Formula & Space group & Theory & Result & measured \\
\hline
Nb3Te4 & P6_3/m, No. 176 & DFT (r2SCAN) & bulk modulus B 61 GPa & bulk modulus 70 GPa (synchrotron powder X-ray diffraction in a diamond anvil cell) \\
γ-NaFeO2 & - & DFT (LDA) & net spin moment 0.00 μB/atom & NaFeO2 (R-3m): saturation moment per atom 1.25 μB (in a saturating field, pulsed-field magnetization to 25 T) \\